DFT results

| Formula | Symmetry | System | experimental value | Method | Remark | Result |
|---|---|---|---|---|---|---|
| ZnBe3O4 | I-42m | point defect Li_Be (site 1 of 2), 1-in-15 doping, with +0.5% equibiaxial strain parallel to (001) | - | DFT (PBEsol) | - | lattice constant a 4.046 Å; lattice constant c 7.960 Å; mean distance from the doped site to its 4 nearest neighbours 1.862 Å; change in volume per atom 1.947 % |
| TeSe5 | P1 | - | - | r2SCAN meta-GGA | doubtful | theoretical widest gap near the Fermi level 0.769 eV; theoretical gap between filled and empty levels 0.769 eV |
| akimotoite (magnesium metasilicate) | - | (0001) surface, film thickness 9.2 Å | - | DFT (PBE) | - | surface energy 0.96 J/m2 |
| Ge3Si5 | C2/c | neutral point defect V_Si (site 2 of 3), 32-atom cell, Si-rich growth conditions | - | DFT (PBE) | - | formation energy 3.00 eV |
| Pd3Ca2Ge | R-3m | point defect Zr_Ca, with 25% zirconium | - | LAK | - | density of states within about 0.4 eV of the Fermi level 0.485 states/eV per atom |
| Al3Cu (111) surface | Pm-3m | film thickness 11.4 Å | - | r2SCAN meta-GGA | doubtful | density of states within about 0.2 eV of the Fermi level 0.357 states/eV per atom |
| cobalt monoboride (100) surface | Pnma | film thickness 10.2 Å | - | vdW-DF-cx | doubtful | density of states within about 0.2 eV of the Fermi level 0.543 states/eV per atom |
| Sn2GeSiO8 | Cmm2 | neutral point defect V_O (site 3 of 4), cell size N_atoms = 24 | - | PBE+D3 | - | theoretical widest gap near the Fermi level 1.969 eV; theoretical gap between filled and empty levels 1.969 eV |
| AlSc2 | - | (11-20) surface slab, thickness ~7 Å, Zr replacing the outermost Sc atoms | - | DFT (PBE) | - | density of states within about 0.2 eV of the Fermi level 1.464 states/eV per atom |
| α-copper indium diselenide (110) surface | - | film thickness 8.2 Å | CuInSe2 (I-42d): ionisation energy 5.65 eV (single crystal, (011) face, photoelectron spectroscopy) | DFT (PBE) | - | ionization energy 4.80 eV |
| face-centered cubic aluminum | - | - | volume 16.60 Å³/atom (diffraction) | r2SCAN meta-GGA | - | volume 15.9 Å³/atom |
| AgNi (10-10) surface | R-3m | film thickness 5.4 Å | - | DFT (PBEsol) | - | mean distance to the nearest neighbour 2.481 Å; distance between the film's outermost nuclei 4.805 Å; shortest distance between two atoms 2.334 Å |
| Si5Ge4Sn | Imm2 | - | - | PET-OMAD-S (machine-learned potential) | - | formation energy 0.05 eV/atom |
| InGaSeTe | R3m | - | - | LDA (VWN) | - | mean electron effective mass 0.07 m_e |
| ZnCdSe2 | P-4m2 | - | ZnCdSe2 (alloy, F-43m): band gap 2.1 eV (experimental value quoted from Adachi's 2009 compilation) | PBE0 | - | theoretical band gap 2.18 eV |
| L12 PtPd3 | Pm-3m | - | - | DFT (PBE) | - | bulk modulus 189 GPa |
| ThPd2H2 | P6/mmm | (11-20) surface, 9.2 Å film | - | r2SCAN+SOC | doubtful: it includes the strain energy of another functional's geometry | surface energy 1.16 J/m2 |
| NbZrCN (11-20) surface | R3m | film thickness 9.6 Å | - | rev-vdW-DF2 | - | work function 3.53 eV |
| yttrium orthoaluminate | Imma | - | - | r2SCAN meta-GGA | - | lattice constant a 5.203 Å; lattice constant b 7.417 Å; lattice constant c 5.243 Å |
| Ge2SSe | Pmc21 | two-dimensional crystal, 1L | - | PBE0@PBE | - | electron affinity 2.81 eV |
| Sn3Ge (11-20) surface | P3m1 | H-terminated 6.8 Å slab | - | DFT-LDA | doubtful: it includes the strain energy of another functional's geometry | surface energy relative to the bulk and H2 molecules 0.366 J/m² |
| Au2Ti | I4/mmm | point defect Ta_Ti, with 20% tantalum | - | r2SCAN+rVV10 | - | density of states within about 0.4 eV of the Fermi level 0.491 states/eV per atom; spin polarisation near the Fermi level 42.31 %; net spin moment of the cell 2.991 μB; largest spin moment on one atom 0.596 μB |
| Nb2TaC3 | Immm | - | - | DFT (PBE) | - | lattice constant a 3.171 Å; lattice constant b 4.475 Å; lattice constant c 9.516 Å; density 9.907 g/cm³; mean distance to the nearest neighbour 2.233 Å; shortest distance between two atoms 2.228 Å |
| Ag5O6I | R-3c | point defect Zn_Ag (9-fold site), site fraction 1/10 | - | DFT (PBEsol) | - | substitution energy -1.79 eV |
| NiCoFe2 | P4/mmm | point defect Cu_Co, with 12.5% copper | - | DFT (PBE) | - | density of states within about 0.4 eV of the Fermi level 1.089 states/eV per atom; spin polarisation near the Fermi level -71.40 %; net spin moment of the cell 61.55 μB; largest spin moment on one atom 2.755 μB |
| CoPd2Ni3 | Amm2 | (010) surface, 5.6 Å film | - | WC | - | work function 4.64 eV |
| Cd4S2SeTe | Cm | - | - | DFT (PBEsol) | - | mean electron effective mass 0.07 m_e |
| SrTa3C6 | R3m | - | - | PET-MAD-S 1.6 (machine-learned potential) | - | bulk modulus 175 GPa |
| vacancy-ordered double perovskite cesium hexabromostannate | Fm-3m | - | a = 10.79 Å (J1_1 (K2PtCl6 type), diffraction) | DFT (PBEsol) | - | lattice constant a 10.81 Å; density 4.546 g/cm³; mean distance to the nearest neighbour 2.889 Å; shortest distance between two atoms 2.623 Å |
| Al2GaPAs2 | I-4m2 | - | - | DFT-LDA | - | theoretical widest gap near the Fermi level 1.361 eV; theoretical gap between filled and empty levels 1.361 eV |
| Cd2SSe | P3m1 | point defect Zn_Cd (next to 3 S and 1 Se), site fraction 1/18 | - | HSE06@PBE | - | theoretical widest gap near the Fermi level 1.691 eV; theoretical gap between filled and empty levels 1.691 eV |
| Li9Al4 | P-1 | - | - | DFT (PBEsol) | - | density of states within about 0.4 eV of the Fermi level 0.262 states/eV per atom |